First-principles data

| compound | symmetry | case | theory | result | lab value |
|---|---|---|---|---|---|
| SrO$_2$ | Immm, No. 71 | - | hybrid DFT (HSE06) | theoretical direct band gap 4.387 eV | - |
| KInTe2 | I4/mcm | - | DFT (PBEsol) | theoretical direct band gap 1.144 eV | - |
| ZnBa$_2$O$_3$ | Immm, No. 71 | - | hybrid DFT (HSE06) | theoretical direct band gap 2.169 eV | - |
| Ta$_2$O$_5$ | C2/m, No. 12 | (100)-plane biaxial strain: -2% | hybrid DFT (HSE06) | theoretical direct band gap 4.388 eV | unstrained Ta2O5 (Amm2): band gap = 4.0 eV (powder, diffuse reflectance) |
| Pt$_3$ScLu$_2$Li$_3$Si$_3$ | Imm2, No. 44 | - | r2SCAN+SOC | theoretical direct band gap 1.320 eV | - |
| Ag$_4$IClBr$_2$ | I$\bar{4}$, No. 82 | - | HISS | theoretical direct band gap 3.004 eV; harmonic mean of the directional hole effective masses 0.701 m_e; Hill-averaged shear modulus G$_H$ 4.42 GPa; Hill-averaged Young's modulus 12.60 GPa; elastic stiffness c11 32.09 GPa; elastic stiffness c12 27.53 GPa | - |
| YCsS$_2$ | R3m, No. 160 | - | DD-RSH-CAM | theoretical direct band gap 4.376 eV | - |
| Ag$_3$SF | R3, No. 146 | - | DD-r2SCANH | theoretical direct band gap 1.966 eV | - |
| Ag2GeS3 | Cc | +1% biaxial strain in the (010) plane | MGGAC | theoretical direct band gap 1.304 eV | unstrained Ag2GeS3 (Cmc21): smallest direct gap = 2.13 eV (powder, UV-vis diffuse reflectance) |
| zinc-blende BeS | - | (110)-plane biaxial strain: +1% | hybrid DFT (HSE06) | theoretical direct band gap 6.694 eV | - |
| GaB4N3P2 | Imm2 | - | PBE0 | theoretical direct band gap 2.522 eV | - |
| Zn$_2$SiO$_4$ | I$\bar{4}$2m, No. 121 | -0.5% axial strain in the [001] direction | PBE0 | theoretical direct band gap 5.859 eV | unstrained Zn2SiO4 (willemite, R-3): band gap = 5.4 eV |
| SnCdNa$_2$O$_4$ | I$\bar{4}$, No. 82 | - | r2SCAN+D3(BJ)-ATM | theoretical direct band gap 2.111 eV | - |
| AuPS$_2$ | Cm, No. 8 | uniaxial [001] strain of +2.4%, laterally clamped | r2SCAN+D3(BJ) | theoretical direct band gap 0.866 eV | - |
| Bi2ZrO5 | Cmc21 | - | DFT (LDA) | theoretical direct band gap 2.517 eV | - |
| Al$_6$PAs$_2$Sb$_3$ | P3m1, No. 156 | (0001)-plane biaxial strain: -1.5% | hybrid DFT (HSE06) | theoretical direct band gap 1.069 eV | - |